Simulation summary

[GFN1-xTB (tight binding)] Ti5SiN8 [#216], +2% biaxial (001) strain at constant perpendicular cell length: energy relative to the unstrained cell = 9.782 meV/atom, mean in-plane stress, positive in tension = 8.094 GPa
[PBEsol] hexagonal CdTe [#186], under uniaxial strain of +1.5% in the [1-100] direction, other dimensions fixed (remark: without LO-TO splitting): highest zone-center phonon = 142 cm⁻¹; vs measured: unstrained CdTe (F-43m): highest zone-centre phonon = 141 cm⁻¹ (Raman scattering)
[PBEsol] LiZn [R-3m], at 3 GPa: lattice constant a = 2.646 Å, lattice constant c = 13.34 Å, density = 4.452 g/cm³, mean distance to the nearest neighbour = 2.646 Å, shortest distance from Zn to its first shell of neighbours = 2.646 Å, longest distance from Zn to its first shell of neighbours = 2.698 Å
[revTPSS] NbWMoSi6 [#42]: density of states within about 0.2 eV of the Fermi level = 0.281 states/eV per atom